NbWCN (space group Pmma), molybdenum replacing tungsten, 25% Mo doping by r2SCAN -> density of states within about 0.4 eV of the Fermi level 0.232 states/eV per atom
HfZrTiSe6 (space group P3m1), Br substituting for Se (site 5 of 6), 16.7% Br by LDA -> density of states within about 0.4 eV of the Fermi level 0.359 states/eV per atom
tolbachite (copper dichloride) by PBE+D3(BJ) -> lattice constant a 6.835 Å, lattice constant b 3.316 Å, lattice constant c 6.537 Å, β of the conventional cell 119.3 °; vs experiment: a = 6.897, b = 3.296, c = 6.816 Å (monoclinic layered, 293 K, x-ray powder diffraction, on the paper's own axes)
CoAl7 (space group C2/m) by PBEsol -> lowest optical phonon at the zone centre (negative if imaginary) 98.83 cm⁻¹
Sn3S2Se4 (space group Cm), free-standing 2D crystal, number of layers: 1 by LDA (remark: doubtful) -> ionization energy 6.09 eV
zinc germanium diphosphide (space group P-4m2), neutral zinc monovacancy, 32-atom host supercell, chemical potentials taken from the elemental phases by PBEsol (remark: doubtful) -> defect formation energy 2.55 eV
La3YAl4O12 (space group Im-3m) by PBE -> mean electron mass 0.55 m_e
CaMg7O2F12 (space group Pm) by SevenNet-0 (machine-learned potential) -> volume 11.4 Å³/atom
(100) orthorhombic ruthenium diboride surface, thickness t = 4.3 Å by r2SCAN -> mean distance to the nearest neighbour 1.864 Å, distance between the film's outermost nuclei 2.689 Å, shortest distance between two atoms 1.711 Å
(110) cubic CsO4Cl surface (space group F-43m), thickness t = 5.7 Å by PBE (remark: doubtful: the cells may differ in a second way, such as a distortion that only some of them made, so their differences needn't come from the stated change) -> surface energy 0.09 J/m2
(100) LaPdGa3 surface (space group I-4m2), thickness t = 6.3 Å by PET-OMat-S (machine-learned potential) -> surface energy 0.93 J/m2
In2GaSbAs2 (space group P3m1), (11-20) surface, 8.6 Å film by PET-OMat-S (machine-learned potential) -> surface energy 0.34 J/m2
fluorite-type lutetium dihydride (space group Fm-3m), tantalum replacing lutetium, 1 out of 8 by optB88-vdW -> density of states within about 0.4 eV of the Fermi level 0.208 states/eV per atom
Cu (space group Fm-3m) by PBEsol -> lattice constant a 3.578 Å, density 9.217 g/cm³, mean distance to the nearest neighbour 2.530 Å, mean distance from Cu to its 12 nearest neighbours 2.530 Å; vs experiment: a = 3.61 Å (fcc, 298 K), density = 8.92 g/cm³ (annealed)
SnGeO4 (space group P-421m), (100) surface, 9.2 Å film by HSE06@PBE -> ionization energy 9.31 eV
(11-20) wurtzite zinc monoxide surface (space group P63mc), thickness t = 4.9 Å by Tersoff (force field) -> surface energy 0.65 J/m2
Cd3S2Se (space group P3m1), neutral selenium monovacancy, simulation box of 24 atoms by PBEsol -> calculated widest gap near the Fermi level 1.091 eV, calculated gap between filled and empty levels 1.091 eV
Hf3SnO8 (space group Immm), aluminum replacing hafnium (site 1 of 2), 1 out of 6 by r2SCAN -> substitution energy 5.18 eV
rocksalt hafnium(IV) carbide (space group Fm-3m), nitrogen replacing carbon, 1 out of 16 by PBE (remark: doubtful: it includes the strain energy of another functional's geometry) -> substitution energy -2.06 eV
β-gallium monosulfide (space group P63/mmc), free-standing 2D crystal, number of layers: 1 by PBE0@PBE -> electron affinity 3.13 eV
LaTaO4 (space group Cmc21), neutral H interstitial, 24-atom cell, from the pure elements by SCAN (remark: doubtful: it includes the strain energy of another functional's geometry) -> defect formation energy 1.65 eV
MoSiC2 (space group P63mc) by PBE -> energy of formation 0.29 eV/atom
(100) Ga2Al3Sb5 surface (space group C2), thickness t = 9.7 Å by PBE -> calculated smallest direct gap 0.539 eV
(100) Y2ScInN4 surface (space group I-4m2), thickness t = 4.8 Å by LDA -> ionization energy 3.79 eV
Bi4Sb4S6Te3Se3 (space group Pm) by GLLB-SC -> hole mass (harmonic mean over directions) 0.617 m_e
ZrTiS4 (space group P-3m1), niobium replacing zirconium, 1 out of 4 by rVV10 (remark: doubtful) -> net spin moment of the cell 0.115 μB, largest spin moment on one atom 0.039 μB
Pt2CuAl (space group P4/mmm), neutral Cu vacancy, 32-atom cell by PBE -> mean outward shift of the defect site's first shell of neighbours -0.033 Å, largest shift of a host atom 0.054 Å
GeSiO4 (space group P21), boron replacing silicon, 1 out of 4 by SCAN -> calculated widest gap near the Fermi level 4.029 eV, calculated gap between filled and empty levels 0.313 eV
YSbI6 (space group R3), free-standing 2D crystal, N = 2 layers by PET-OMat-S+D3(BJ) (machine-learned potential) -> cleavage energy 0.21 J/m2
(010) Li2AgCl3 surface (space group Immm), thickness t = 13.1 Å by PBEsol -> surface energy 0.17 J/m2
(010) chromium(III) tantalate surface (space group Cmmm), thickness t = 13.1 Å by PBEsol -> surface energy 0.68 J/m2
(11-20) CdZnS2 surface (space group R3m), thickness t = 5.9 Å by PBEsol -> surface energy 0.45 J/m2